HSE03 gives an atomically thin sheet of Zr3TiSe8 (Pmm2, #25) (1 layer) (remark: doubtful) an ionization potential of 6.1 eV.
r²SCAN gives the (110) surface plane of chalcopyrite AgGaS2 (10.2 Å film) an ionization potential of 6.2 eV.
GGA-PBE predicts that the (110) surface plane of zinc-blende AlP (F-43m, #216) (13.6 Å film) has an ionization potential of 5.7 eV.
DFT-LDA gives the (100) surface of Ge2Si (Pmn21) (7.8 Å film, hydrogen-capped) an ionization potential of 4.6 eV.
DFT-LDA gives the (010) surface plane of Sb4Se3Te3 (C2/m, #12) (4.1 Å film) an ionization potential of 5.0 eV.
HSE06@PBE predicts that the (010) surface plane of Ga3AlP2As2 (Cm, #8) (3.9 Å film) has an ionization potential of 5.9 eV.
Measurements on GaS (P63/mmc) find an ionisation energy of 6.5 eV. PBE0@PBE predicts that a sheet of beta-GaS (P63/mmc) (2 layers) has an ionization potential of 6.8 eV.
In the lab, GeSe (orthorhombic (GeS-type, Pnma)) shows an ionisation energy of 5.47 eV (photoemission). rSCAN predicts that a sheet of α-GeSe (Pnma) (2 layers) has an ionization potential of 4.8 eV.
r²SCAN predicts that the (010) surface of Sr2ZnWO6 (P21/c) (8.4 Å film) has an ionization potential of 6.1 eV.
GGA-PBEsol predicts that the (110) surface plane of ScAlN2 (P4/mmm, #123) (4.3 Å film) has an ionization potential of 3.5 eV.
HSE06+D3(BJ)-ATM predicts that the (110) surface plane of Sc3InN4 (P4/mmm, #123) (6.8 Å film) has an ionization potential of 4.4 eV.
GGA-PBE predicts that the (001) surface plane of GeSiO4 (P2_1/c, #14) (9.4 Å film) has an ionization potential of 7.1 eV.
As measured, CdTe (F-43m) has an ionisation energy of 5.7 eV. WC predicts that the (10-10) surface of wurtzite CdTe (P63mc) (16.1 Å film) has an ionization potential of 5.3 eV.
GGA-PBE predicts that the (11-20) surface of ZrSiC2 (P63mc) (8.2 Å film) has an ionization potential of 3.6 eV.
GGA-PBEsol predicts that the (110) surface plane of zinc-blende BP (F-43m, #216) (16.0 Å film) has an ionization potential of 5.5 eV.
DFT-LDA gives the (010) surface plane of Ga2AlP3 (Imm2, #44) (11.7 Å film) an ionization potential of 5.6 eV.